At the DFT-PBEsol level, Na3PS2Se2 (P21) shows a formation enthalpy of -0.8 eV atom⁻¹.

According to RPBE+D3, NaS$_{2}$ (P-3m1, #164) has a volume per atom of 20 Å³/atom. Measurements on NaS2 (I-42d) find a volume of 22.62 Å³/atom (diffraction).